Calculated properties

| Compound | Space group | System | Functional | Remark | Result | expt. |
|---|---|---|---|---|---|---|
| RhSi4O10 | P4/ncc | - | HSE06+D3 | - | V/N 14 Å³ per atom | - |
| Rh4InAl3 | P4/mmm | -2% biaxial strain in the (001) plane | TASK | - | calculated band gap 0.0 eV | - |
| CaRhO6Br | P312, No. 149 | biaxial ε∥ = -1.2%, (0001) plane | CHGNet 0.3.0 (machine-learned potential) | - | E(ε) − E(0) 1.965 meV/atom; mean biaxial stress (tension positive) -1.945 GPa | - |
| GeTi4C4Sn | I-4 | - | HSE06 hybrid DFT | - | calculated lowest direct band-gap energy E_dir 1.031 eV | - |
| Mg4Bi2O | I4/mmm, No. 139 | - | vdW-DF-C09 | - | formation enthalpy -1.0 eV/atom | - |
| TiMoCo3Pt3 | P-4m2, No. 115 | biaxial ε∥ = -0.75%, (001) plane | PBEsol+DMFT | - | maximum long-time d-shell magnetic moment in the paramagnetic phase 0.929 μ_B; largest equal-time local magnetic moment of any d shell 1.784 μ_B; m*/m_band 1.885 | - |
| infinite-layer SrCuO2 | P4/mmm, No. 123 | - | r2SCAN meta-GGA | - | ΘD (elastic) 499.6 K | - |
| InAlAs2 | P3m1, No. 156 | biaxial ε∥ = -1%, (11-20) plane | evGW0@r2SCAN | - | calculated lowest direct band-gap energy E_dir 1.638 eV | - |
| Ti4CoNi8Al3 | P4/mmm, No. 123 | pressurized to 8 GPa | PBEsol+DMFT | - | maximum long-time d-shell magnetic moment in the paramagnetic phase 1.375 μ_B; largest equal-time local magnetic moment of any d shell 1.782 μ_B; m*/m_band 2.041 | - |
| TaCoNiPt | F-43m, No. 216 | - | DFT (PBEsol) | without LO-TO splitting | ω_max(Γ) 217 cm⁻¹ | - |
| Ga2Se3 | P61 | on the lattice of Ga2S3 | HSE06 hybrid DFT | - | mean nearest-neighbour distance 2.341 angstrom; average distance from the Se site to its first coordination shell 2.381 angstrom | - |
| CH7P7O4 | Pc, No. 7 | pressurized to 4.5 GPa | HSE06+D3(BJ) | - | calculated lowest direct band-gap energy E_dir 1.954 eV | - |
| RbScS2 | P63/mmc | - | HSE06 hybrid DFT | - | calculated lowest direct band-gap energy E_dir 3.726 eV; reciprocal of the direction-averaged inverse hole effective mass 0.585 mₑ | - |
| ScSb3Se4Te2 | Cm | -1% uniaxial strain along [010] | r2SCAN+rVV10 | - | reciprocal of the direction-averaged inverse hole effective mass 0.606 mₑ | - |
| BaFeS2O8 | P-3m1, No. 164 | -0.75% strain applied along the [0001] axis | HSE06 hybrid DFT | - | calculated band gap 3.9 eV | - |
| SeO2Cl2 | Fdd2 | at 2 GPa | TASK | - | calculated band gap 3.2 eV | - |
| magnesium acetylide | P42/mnm, No. 136 | biaxial ε∥ = +1.5%, (100) plane | r2SCANh | - | calculated lowest direct band-gap energy E_dir 3.927 eV | - |
| NbS2 | P63/mmc | started as P63/mmc | rVV10 | - | density of states within about 0.4 eV of the Fermi energy 0.615 states/eV per atom; GH 31.83 GPa; VRH Young's modulus 79.12 GPa; c11 162.5 GPa; c12 48.39 GPa; c13 13.84 GPa | - |
| Y2TaCo2 | Immm, No. 71 | - | BEEF-vdW | - | V/N 20 Å³ per atom | - |
| MoO3 | Cmcm | -1% uniaxial strain along [010] | r2SCAN+rVV10 | - | V/N 12 Å³ per atom | unstrained MoO3 (Pnma): volume 12.69 Å³/atom (diffraction) |
| Zr3Ga4 | Immm | -0.5% biaxial strain in the (001) plane | DFT (PBEsol) | - | density of states within about 0.2 eV of the Fermi energy 0.472 states/eV per atom; E(ε) − E(0) 0.828 meV/atom; mean biaxial stress (tension positive) -1.266 GPa | - |
| MnRhCoGe | F-43m, No. 216 | +2% [111] uniaxial strain, lateral dimensions fixed | DFT (PBEsol) | - | mean nearest-neighbour distance 2.535 angstrom; shortest Ge–neighbor distance in the first coordination shell 2.531 angstrom; d_max from Ge to its first coordination shell 2.602 angstrom | - |
| Ti2Si3C5 | I-4m2 | - | rMS-RPBEl | doubtful | reciprocal of the direction-averaged inverse hole effective mass 0.694 mₑ | - |
| CoVAl | I4mm | - | DFT (PBEsol) | - | c13 157.4 GPa; c33 230.1 GPa; c44 148.5 GPa; VRH Poisson's ratio 0.280; aggregate compressional wave velocity VP 7.102 km/s; aggregate shear-wave velocity VS 3.924 km/s | - |
| InBiTa2O8 | I-4, No. 82 | - | r2SCAN meta-GGA | - | reciprocal of the direction-averaged inverse hole effective mass 1.691 mₑ | - |
| InNbCN | P-6m2 | - | vdW-DF3-opt2 | - | V/N 12 Å³ per atom | - |
| Ga2Al2Te5Se | P1 | - | AM05 | - | reciprocal of the direction-averaged inverse hole effective mass 0.352 mₑ | - |
| Mo3CAs | Cmcm, No. 63 | biaxial ε∥ = +1.5%, (001) plane | HSE06 hybrid DFT | - | calculated band gap 0.0 eV | - |
| CoNiSi2 | Pmn21, No. 31 | +1.8% shear deformation between [010] and [001] | r2SCAN meta-GGA | - | mean nearest-neighbour distance 2.258 angstrom; shortest Co–neighbor distance in the first coordination shell 2.222 angstrom; d_max from Co to its first coordination shell 2.369 angstrom | - |
| C6H9BrN2Se2 | C2/c | - | r2SCAN+D3(BJ) | doubtful: the cell isn't fully relaxed | V/N 12 Å³ per atom | - |
| Sc4Cu3Pd | Cmmm, No. 65 | - | r2SCAN meta-GGA | - | density of states within about 0.2 eV of the Fermi energy 0.656 states/eV per atom | - |
| Sc4SbTe4 | C2/m | -2% uniaxial strain along [001] | HSE06 hybrid DFT | - | calculated band gap 0.0 eV | - |